intermetallic Sc3Pd4Zn2 [C2/m] was studied in HISS+SOC, where its theoretical band gap equals 0.00 eV.
Cu3S2Se [R3m] was studied in PET-OMat-S (machine-learned potential), where its volume equals 18.6 Å³/atom.
Within r2SCAN meta-GGA, Ag2CdPbS3Te [Cm] is found to have a bulk modulus of 48 GPa.
K2TaRuO6 [Fm-3m] was studied in r2SCAN meta-GGA (remark: not the ground state), where its density equals 6.171 g/cm³, its mean distance to the nearest neighbour equals 2.126 Å, its lattice constant a equals 7.889 Å and its mean distance from the Ta site to its 6 nearest neighbours equals 1.989 Å.
Ga3InSbAs3 [P1] was studied in r2SCAN meta-GGA, where its theoretical band gap equals 0.25 eV.
Within MACE-MPA-0 (machine-learned potential), Ba3In2Se6 [I4/mmm] is found to have a volume of 33.1 Å³/atom.
Within DFT (PBEsol), HfZnCuLiS4 [P222] (uniaxially strained by +1% along [010]) is found to have a mean electron effective mass of 0.50 m_e.
Ti5NbCu6 [Immm] was studied in r2SCAN+SOC, where its density of states within about 0.4 eV of the Fermi level equals 0.944 states/eV per atom.
Within r2SCAN meta-GGA, CsCuSe (cesium copper selenide) [P63/mmc] is found to have a bulk modulus of 38 GPa.
Al4In2As3P3 [P3m1] (-0.75% (0001) biaxial strain) was studied in DFT (PBEsol), where its volume equals 23.0 Å³/atom.
Within DFT (PBEsol), Sr2AuSn [Amm2] (on the lattice of Sr2AuAl) is found to have a transverse speed of sound in a polycrystal of 1.365 km/s and an elastic Debye temperature of 146.6 K.
Within HSE06 hybrid DFT, HgAg2SiS3Te [Cm] (-1% (010) biaxial strain) is found to have a volume of 24.4 Å³/atom.
intermetallic Cu9ZnGa2 [P4/mmm] was studied in DFT (PBEsol), where its volume equals 12.0 Å³/atom.
Within GAM, Cd3STe2 [P3m1] is found to have a formation energy of -0.40 eV/atom.
Within MACE-MPA-0 (machine-learned potential), NiZr2AsP [P63/mmc] is found to have a lowest optical phonon at the zone centre (negative if imaginary) of 93.77 cm⁻¹.
Ru2CoNi2Al3 [R3m] (+3% uniaxial strain along [1-100]) was studied in DFT (PBEsol), where its net magnetic moment equals 0.30 μB/atom.
NaCrSe2 (sodium chromium selenide) [R-3m] was studied in r2SCAN meta-GGA, where its net magnetic moment equals 0.75 μB/atom. Experimentally, NaCrSe2 (R-3m) has a saturation moment per atom of 0.75 μB (single crystal, in a saturating field, 2 K, SQUID magnetometry).
Within HSE06 hybrid DFT, antiperovskite Li3SeH (+0.5% (111) biaxial strain) is found to have a volume of 12.1 Å³/atom.
C56H62Si2 [P-1] was studied in r2SCAN+D3(BJ) (remark: doubtful: it includes the strain energy of another functional's geometry), where its formation energy equals -0.09 eV/atom.
intermetallic CaMg [Pm-3m] was studied in SevenNet-0 (machine-learned potential), where its shear modulus (Hill average) equals 9.89 GPa, its Young's modulus (Hill average) equals 26.01 GPa, its elastic constant C11 equals 30.75 GPa, its elastic constant C12 equals 19.83 GPa, its elastic constant C44 equals 14.71 GPa and its Poisson's ratio (Hill average) equals 0.315.
intermetallic TaMo3 [Immm] (uniaxial ε_[001] = +2%, ε⊥ = 0) was studied in r2SCAN meta-GGA, where its density of states within about 0.2 eV of the Fermi level equals 0.451 states/eV per atom, its mean Fermi velocity equals 7.518 10⁵ m/s, its energy relative to the unstrained cell equals 7.632 meV/atom and its uniaxial stress, positive in tension equals 7.566 GPa.
Ca2BiTaO6 (calcium bismuth tantalum oxide) [Fm-3m] was studied in vdW-DF-cx (remark: doubtful: it includes the strain energy of another functional's geometry), where its formation energy equals -2.44 eV/atom.
Within r2SCAN meta-GGA, intermetallic FeCo2Pt4Ni [P2/m] (remark: doubtful: it includes the strain energy of another functional's geometry) is found to have a formation energy of -0.19 eV/atom.
Within r2SCAN+rVV10, InBi2Se4 (indium bismuth selenide) [R-3m] is found to have a density of states within about 0.2 eV of the Fermi level of 0.619 states/eV per atom, a shear modulus (Hill average) of 13.13 GPa, a Young's modulus (Hill average) of 35.19 GPa, an elastic constant C11 of 60.99 GPa, an elastic constant C12 of 32.30 GPa and an elastic constant C13 of 27.45 GPa.